- TaWS4 [C2/m], sheet, 2 layers: PBE+D3(BJ) density of states within about 0.2 eV of the Fermi level 0.439 states/eV per atom
- CoCu [P-3m1], Ag substituting for Cu (next to 3 Co and 9 Cu), 16.7% Ag: PBE+rVV10L density of states within about 0.4 eV of the Fermi level 0.790 states/eV per atom, spin polarisation near the Fermi level -58.97 %, net spin moment of the cell 9.932 μB, largest spin moment on one atom 1.713 μB
- Al$_{2}$CoRu(110) surface [P4/mmm], 6.2 Å thick: GGA-PBEsol density of states within about 0.2 eV of the Fermi level 1.091 states/eV per atom
- CaLa [P4/mmm]: PET-OMat-S (machine-learned potential) (remark: doubtful: the cell and its end members may not have kept one structure) energy of mixing from Ca and La in the Fm-3m structure 115.8 meV/atom
- ordered Mg$_{0.5}$Cd$_{0.5}$O [P4/mmm]: HSE06@PBE computed band gap 1.8 eV
- Ga$_{3}$In$_{3}$P$_{5}$Sb [Pm]: GGA-PBE volume 25 Å³ per atom
- TiMoC [I-4m2], N substituting for C (next to 2 Mo and 4 Ti), 10% N: r²SCAN lattice constant a 4.257 Å, lattice constant c 8.532 Å, mean distance from the doped site to its 6 nearest neighbours 2.075 Å, change in volume per atom -0.489 %
- AuO$_{2}$Y [P6$_{3}$/mmc], neutral Au-site vacancy, 32-atom supercell at -1.5% equibiaxial strain parallel to (0001), pure elements as reservoirs: GGA-PBE defect formation energy 1.1 eV
- AgF$_{6}$PdRb$_{2}$(100) surface [I4/mmm], 9.2 Å thick: r²SCAN computed band gap 0.0 eV
- 1T-LiTiS2 [P-3m1], As substituting for S, 12.5% As: optB88-vdW density of states within about 0.4 eV of the Fermi level 0.426 states/eV per atom
- Ti (titanium) [P6/mmm], (0001) facet, 7.5 Å thick: spline MEAM (force field) surface energy 2.0 J/m² [experimental value: Ti (P63/mmc): mean surface energy = 1.7 J/m²]
- BaO$_{9}$Sr$_{2}$Ti$_{3}$ [P$\bar{3}$m1], Sc-on-Ti substitution (site 2 of 2), 1 out of 6: GGA-PBEsol lattice constant a 5.591 Å, lattice constant c 6.839 Å, mean distance from the doped site to its 6 nearest neighbours 2.055 Å, change in volume per atom 2.589 %
- Ga$_{3}$Zr, (100) thin film, ca. 10 Å thick, outermost gallium exchanged for aluminum: DFT-LDA density of states within about 0.2 eV of the Fermi level 0.613 states/eV per atom
- anhydrite (calcium sulfate), (001) facet, 10.5 Å thick: PBEsol0 electron affinity 0.8 eV
- As$_{2}$BaCoNi [I$\bar{4}$m2]: GGA-PBEsol net moment 0.2 μB per atom
- θ-alumina(001) surface, 5.5 Å thick: GGA-PBE (remark: doubtful: it includes the strain energy of another functional's geometry) surface energy 1.3 J/m² [experimental value: Al2O3 (phase not stated): mean surface energy = 0.905 J/m² (polycrystal)]
- AlGa$_{5}$P$_{3}$Sb$_{3}$ [P3m1], neutral interstitial P, supercell size: 36 atoms, reference: pure elements: PET-OMat-S (machine-learned potential) defect formation energy 1.8 eV
- ordered Hf$_{0.5}$Zr$_{0.5}$O$_{2}$(010) surface [P2$_{1}$/m], 5.4 Å thick: DFT-LDA computed band gap 2.9 eV
- C$_{3}$GeSi$_{4}$ [P$\bar{4}$3m], N-on-C substitution, 1 out of 12: PET-OMat-S (machine-learned potential) substitution energy -0.6 eV
- Cl$_{4}$MnZn [C2/m], 2D slab, layer count 1: vdW-DF (remark: doubtful) hole mass (harmonic mean over directions) 1.479 m_e
- AsB$_{2}$GaN$_{2}$ [Cm], neutral N-site vacancy (4-fold site), supercell of 36 atoms: GGA-PBE largest spin moment on one atom 0.382 μB
- Al$_{2}$CuN$_{4}$Si [P$\bar{6}$m2], neutral Al-on-Si antisite, supercell size: 32 atoms, reference: pure elements: RPBE (remark: doubtful: it includes the strain energy of another functional's geometry) defect formation energy -0.3 eV
- GeH (germanium monohydride) [P$\bar{3}$m1], 2D slab, 3-layer: DFT-LDA mean electron mass 0.05 electron masses
- Sb$_{2}$SeTe$_{2}$ [R$\bar{3}$m], 2D slab, layer count 1: PBE+D3(BJ) computed smallest direct gap 0.891 eV [experimental value: bulk Sb2SeTe2 (alloy, R-3m): band gap = 0.38 eV (4.2 K, infrared transmission)]
- ordered ScSbSe$_{0.5}$Te$_{2.5}$(010) surface [Cm], 4.0 Å thick: HSE ionization potential 5.4 eV
- Ca2NI [R-3m], (11-20) surface, 5.6 Å film: DFT-LDA surface energy 0.9 J/m²
- Be4TiV [F-43m], Zr substituting for Ti, 25% Zr: GGA-PBEsol lattice constant a 6.311 Å, mean distance from the doped site to its 16 nearest neighbours 2.687 Å, change in volume per atom 2.654 %
- BN (boron nitride) [P$\bar{6}$m2], 2D slab, 4-layer: r2SCAN+rVV10 (remark: doubtful) ionization potential 6.1 eV
- Al2InGa3As4N2 [Cm]: GGA-PBEsol volume 19 Å³ per atom
- C$_{4}$HfNbTa$_{2}$(010) surface [C2/m], 4.8 Å thick: GGA-PBEsol surface energy 3.8 J/m²
- ordered CuAl$_{0.5}$Ga$_{0.5}$S$_{2}$ [I$\bar{4}$]: MACE-MPA-0 (machine-learned potential) volume 19 Å³ per atom
- CuPt-ordered InAs$_{0.5}$Sb$_{0.5}$ [R3m]: GGA-PBEsol volume 31 Å³ per atom